Computed values

Task: estimate the HSE result for Na2HgSiSe3Te in Cm, no. 8 (remark: doubtful: it includes the strain energy of another functional's geometry).
Answer: formation energy -0.69 eV/atom

Q: What does DFT-LDA give for CuO in P4/nmm (remark: doubtful: it includes the strain energy of another functional's geometry)?
A: The energy relative to the Cmce structure is 46.01 meV/atom.

Q: What does DFT-LDA give for Ru3IrNiAl5 in P4mm, no. 99?
A: The density of states within about 0.2 eV of the Fermi level is 0.518 states/eV per atom.

Q: What does GGA-PBEsol give for Nd2FeIrO6 in P4/mmm, no. 123?
A: The density is 8.996 g/cm³, the mean distance to the nearest neighbour is 2.075 Å, the lattice constant a is 3.881 Å, the lattice constant c is 7.751 Å and the mean distance from the Ir site to its 6 nearest neighbours is 1.952 Å.

Task: estimate the HSE result for Rb2AgF5 in P4/mmm, no. 123 (-0.5% uniaxial strain along [100]) (remark: doubtful).
Answer: calculated smallest direct gap 0.429 eV

Q: What does r²SCAN give for Si5Ge3C2 in Cm, no. 8?
A: The density of states within about 0.2 eV of the Fermi level is 0.053 states/eV per atom.

Q: What does PET-OMAD-S (machine-learned potential) give for Na2ScH5 in P4/mmm (remark: without LO-TO splitting)?
A: The highest zone-center phonon frequency is 1878 cm-1.

In experiments on TiPd3 (Pm-3m), the volume is 13.94 Å³/atom (diffraction).
Q: What does HSE give for L12 TiPd3 in Pm-3m?
A: The volume is 14.7 Å³/atom.

Q: What does GGA-PBEsol give for MnBi2O6 in P-31m, no. 162 (on the lattice of MgBi2O6)?
A: The calculated band gap is 0.00 eV.

Q: What does PET-MAD-S 1.6 (machine-learned potential) give for ScPo in P63/mmc?
A: The formation energy is -0.80 eV/atom.

Task: estimate the DFT-LDA result for MoReS4 in P-6m2, no. 187.
Answer: net magnetic moment 0.00 μB/atom

Task: estimate the HSE result for Mn4N (tetramanganese nitride) in Pm-3m, no. 221 (+1.6% uniaxial strain along [111], other dimensions held).
Answer: calculated band gap 0.00 eV

Task: estimate the r²SCAN result for MgZnGa in I4mm.
Answer: density of states within about 0.2 eV of the Fermi level 0.368 states/eV per atom

Q: What does GGA-PBEsol give for Mo2RhAg5 in Amm2, no. 38?
A: The density of states within about 0.2 eV of the Fermi level is 0.979 states/eV per atom.

Task: estimate the DSH+SOC result for Hg2NI in P63/mmc.
Answer: calculated band gap 1.86 eV

Q: What does GGA-PBEsol give for InAlPAs in Pmm2?
A: The volume is 24.0 Å³/atom.